DFT results

compound  space group  functional  remark  result  observed
CoPtB  Fmmm  r²SCAN  -  N(E) within ~0.2 eV of E_F 0.522 states/eV per atom; DOS spin polarization near E_F -43.42 %; maximum local spin moment 1.595 μB  -
MnSi  F-43m  PBE+D2  -  N(E) within ~0.2 eV of E_F 0.617 states/eV per atom; average Fermi velocity 4.828 10⁵ m/s; DOS spin polarization near E_F -13.48 %; maximum local spin moment 2.728 μB  MnSi (cubic B20, P213): ordered moment 0.4 μB (for Mn, 0 K)
LiAsSe2  P4/mmm  r²SCAN  doubtful  N(E) within ~0.2 eV of E_F 0.133 states/eV per atom  -
Ba2NiCdC6  Fm-3m  GGA-PBE  -  N(E) within ~0.2 eV of E_F 1.180 states/eV per atom; maximum local spin moment 0.000 μB  -